Q: What does PBEsol give for WC-type TaC (P6̄m2)?
A: The density of states within about 0.2 eV of the Fermi level is 0.813 states/eV per atom and the mean Fermi velocity is 3.738 10⁵ m/s.

Experimentally, AgSbO3 (Fd-3m) has a volume of 13.44 Å³/atom (298 K, diffraction).
Task: estimate the PBEsol result for AgSbO₃ (C2/m).
Answer: volume 14 Å³/atom

Task: estimate the LDA result for K₂CsI₃ (P3̄m1).
Answer: computed smallest direct gap 3.501 eV

Task: estimate the SevenNet-0 (machine-learned potential) result for RhNaF₆ (R3̄).
Answer: volume 14 Å³/atom